Calculated properties

With LDA, we obtain for SSn in Pnma, No. 62 a formation energy of -0.52 eV atom⁻¹. Experiment gives it a formation enthalpy of -100 kJ/mol (298 K).
Calculations on Si3Sn in P-4m2, No. 115 with GFN1-xTB (tight binding) yield a lowest zone-center optical phonon frequency (negative if imaginary) of 73.18 cm^-1.
Calculations on BaO8Sc2Si2 in P-3, No. 147 with rigid-ion Morse (force field) (remark: doubtful: it relaxed to a cell whose proportions differ from the given one's by over 8%) yield a bulk modulus B0 of 61 GPa.
With MACE-MPA-0 (machine-learned potential), we obtain for ClNi2P in P-4m2, No. 115 (biaxial ε∥ = +1%, (001) plane) a strain energy Es of 0.728 meV atom⁻¹ and an average in-plane stress (tensile positive) of 0.701 GPa.
With LDA, we obtain for Ge2PbSi in Pmm2, No. 25 a cell volume per atom of 24.6 Å3/atom.
Calculations on Cd4HgTe5 in Imm2, No. 44 with optB88-vdW yield a computed bandgap energy of 0.29 eV. When Cd4HgTe5 (alloy, F-43m) is measured, the band gap is 1.05 eV (300 K, optical transmission).
Calculations on AlC2Ta3 MAX phase with revPBE+SOC yield a near-Fermi-level density of states (DOS, window half-width ≈ 0.4 eV) of 0.206 states/eV per atom.
With PET-MAD-S 1.6+D3(BJ) (machine-learned potential), we obtain for Br4LiSb in R-3m, No. 166 a formation energy of -0.87 eV atom⁻¹.
Calculations on BiLiO3 in R-3c, No. 167 (biaxial ε∥ = -3%, (0001) plane) with GGA-PBEsol yield a strain energy Es of 15.63 meV atom⁻¹ and an average in-plane stress (tensile positive) of -6.912 GPa.
Calculations on GaInN2 in P3m1, No. 156 (-1.2% [1-100] uniaxial strain) with GGA-PBE yield a cell length a of 3.371 Å, a cell length c of 11.15 Å, a density of 6.382 g/cm^3, an average distance from each atom to its closest neighbor of 2.030 Å, a distance from gallium to the closest atom in its first coordination shell of 1.946 Å and a longest Ga–X distance (X = first-shell neighbor) of 2.049 Å.
With GGA-PBE, we obtain for rock-salt CrN in Fm-3m (remark: not the ground state) a near-Fermi-level density of states (DOS, window half-width ≈ 0.2 eV) of 1.217 states/eV per atom, an average vF of 2.336 10⁵ m/s, a spin polarisation near the Fermi level of 63.11 % and a maximum site-projected spin moment of 1.958 μB. As measured, it has an ordered moment of 2.4 μB (for Cr, in the orthorhombic phase below the Néel point, by neutron diffraction).
With PET-OMat-S (machine-learned potential), we obtain for CoSi in Pm-3m (on the lattice of OsSi) (remark: without LO-TO splitting) a highest optical phonon frequency at Γ of 129 cm^-1. In experiments on unstrained CoSi (B20 cubic, P213), the highest zone-centre phonon is 423.4 cm⁻¹ (single crystal, 40 K, inelastic neutron scattering).